## kotoite (magnesium orthoborate)
RPBE results
high-frequency dielectric constant ε∞: 2.86

## chalcopyrite cadmium tin phosphide, r2SCAN+rVV10 optimized structure
r2SCAN+rVV10 with independent particles and r2SCAN+rVV10's gap results
high-frequency dielectric constant ε∞: 11.0
experimental value: electronic permittivity 10 (chalcopyrite)

## BN (boron nitride) (space group F4̄3m), single point on the r2SCAN geometry
r2SCAN with independent particles and G0W0's gap results
high-frequency dielectric constant ε∞: 3.99
experimental value: electronic permittivity 4.5 (cubic, 300 K)

## beta-Mo₂Bi₂O₉
r2SCAN+D3 results
remark: D3 may have made this false
high-frequency dielectric constant ε∞: 5.04

## orthorhombic gadolinium scandate
PBE0 results
high-frequency dielectric constant ε∞: 4.19

## KIO4 (space group I41/a)
r2SCANh results
high-frequency dielectric constant ε∞: 2.56

## chalcopyrite silver gallium sulfide
HSE06+D3 results
high-frequency dielectric constant ε∞: 5.77
experimental value: electronic permittivity 5.7 (chalcopyrite)

## orthorhombic lanthanum gallate
RPBE results
high-frequency dielectric constant ε∞: 5.07

## fergusonite samarium niobate
BLYP results
high-frequency dielectric constant ε∞: 4.51

## alpha-Bi₂O₅Se (space group Aem2)
HSE06 hybrid DFT results
high-frequency dielectric constant ε∞: 4.25

## 2H-SnS2 (space group P-3m1), on the r2SCAN+rVV10 structure
r2SCAN+rVV10 with independent particles and HSE06's gap results
high-frequency dielectric constant ε∞: 6.98
experimental value: electronic permittivity 7.6 (in the basal plane, infrared reflectivity)

## rock-salt tin telluride
HSEsol results
high-frequency dielectric constant ε∞: 53.0
experimental value: electronic permittivity 45

## CuN3 (space group I41/a), on the r2SCAN+rVV10 structure
r2SCAN meta-GGA results
high-frequency dielectric constant ε∞: 6.77

## wurtzite AlN (space group P63mc)
B3LYP results
high-frequency dielectric constant ε∞: 4.05
experimental value: electronic permittivity 4.6

## zinc-blende InP (space group F-43m), on the r2SCAN+rVV10 structure
DFT (PBEsol) results
remark: on the structure from r²SCAN+rVV10
high-frequency dielectric constant ε∞: 11.6
experimental value: electronic permittivity 9.61

## rock-salt CaS (space group Fm-3m)
HSE06 hybrid DFT results
high-frequency dielectric constant ε∞: 4.44

## cubic strontium chloride
r2SCAN+rVV10 results
high-frequency dielectric constant ε∞: 2.81
experimental value: electronic permittivity 2.72 (fluorite)

## paraelectric antimony sulfoiodide
BLYP results
remark: it relaxed far from the starting structure
high-frequency dielectric constant ε∞: 4.40
experimental value: SbSI (phase not stated): electronic permittivity 10 (along c, 295 K)

## columbite-type magnesium niobate
r2SCANh results
high-frequency dielectric constant ε∞: 4.35

## α-lithium zinc phosphate
RPBE results
high-frequency dielectric constant ε∞: 2.62

## calcite-type iron carbonate
RPBE results
high-frequency dielectric constant ε∞: 4.51

## NaBa4Sb3O12 (space group Im-3m)
r2SCAN meta-GGA results
high-frequency dielectric constant ε∞: 3.98

## galena (PbS) (space group Fm-3m)
HSE06+D3 results
high-frequency dielectric constant ε∞: 14.3
experimental value: electronic permittivity 17.2

## MnWO4 (space group P2/c)
PBE+U results
high-frequency dielectric constant ε∞: 4.92
experimental value: electronic permittivity 6.25 (monoclinic wolframite-type, single crystal, along c, 10 K, polarized infrared reflectivity)

## CuB2O4 (space group I-42d), on the r2SCAN structure
HSE06 hybrid DFT results
remark: on the structure from r²SCAN
high-frequency dielectric constant ε∞: 3.15

## CaNb2O6 (space group Pbcn), on the r2SCAN+D4 structure
r2SCAN meta-GGA results
high-frequency dielectric constant ε∞: 4.39

## CaSi2B2O8 (space group Pnma)
B3LYP results
high-frequency dielectric constant ε∞: 2.60

## orthorhombic cesium lead bromide (space group Pnma)
PBE+D3 results
high-frequency dielectric constant ε∞: 4.36

## 1T-zirconium disulfide
DFT (PBE) results
high-frequency dielectric constant ε∞: 7.55
experimental value: electronic permittivity 9.23 (in the basal plane, infrared reflectivity)

## zinc-blende AlP (space group F-43m)
DFT (PBE) results
high-frequency dielectric constant ε∞: 8.12
experimental value: electronic permittivity 7.5 (zinc-blende)

## xenotime terbium phosphate
RPBE results
high-frequency dielectric constant ε∞: 3.25

## rock-salt nickel oxide, using r2SCAN+D4 cell and atomic positions
HSE06 hybrid DFT results
remark: on the structure from r²SCAN+D4
high-frequency dielectric constant ε∞: 5.12
experimental value: electronic permittivity 5.43